DFT results

Fe6PtNi (space group P4/mmm), +1% biaxial strain in the (001) plane | EAM (force field) (remark: doubtful: it relaxed to a cell whose proportions differ from the given one's by over 8%) | volume: 11.6 Å³ per atom
MgTe₄Zn₃ (space group #25) | DFT-PBE | lattice constant a: 4.422 Å | lattice constant b: 8.873 Å | lattice constant c: 6.270 Å | density: 4.933 g/cm³ | mean distance to the nearest neighbour: 2.695 Å
thallium gallium telluride (TlGaTe₂) (space group #140) | DFT-PBEsol | volume: 27.8 Å³ per atom; vs experimental value: volume = 30.48 Å³/atom (diffraction)
Pb3Sn2TiO9 (space group Pm) | LDA+U | electron effective mass: 0.37 electron masses
BaPbTiSnO6 (space group P42/mmc), -0.8% uniaxial strain along [001] | RPBE | calculated smallest direct gap: 2.674 eV
Al₅As₂P₃ (space group #44) | PET-OMAD-S+D3(BJ) (machine-learned potential) | lowest optical phonon at the zone centre (negative if imaginary): 74.38 cm⁻¹
C₂TaTi (space group #123) | DFT-PBEsol | density: 10.04 g/cm³ | mean distance to the nearest neighbour: 2.182 Å | lattice constant a: 3.097 Å | lattice constant c: 4.363 Å | mean distance from the Ti site to its 6 nearest neighbours: 2.187 Å
HfS₈Zr₃ (space group #38) | LAK (remark: doubtful: it includes the strain energy of another functional's geometry) | formation energy: -1.57 eV per atom
Al₂O₆SnSr (space group #121) | PBE+U | calculated band gap: 1.01 eV
GaInSb₂ (space group #156) | PET-MAD-S 1.6 (machine-learned potential) | lowest optical phonon at the zone centre (negative if imaginary): 40.79 cm⁻¹
CaCdO₂ (space group #123), +3.6% (001) biaxial strain | DFT-PBE (remark: doubtful: the gap is so narrow that the bands may be crossed or inverted) | calculated band gap: 0.14 eV; vs experimental value: unstrained Cd0.5Ca0.5O (alloy, Fm-3m): optical gap = 2.83 eV
CdHg₂MgS₄ (space group #25) | DFT-r2SCAN | formation energy: -0.70 eV per atom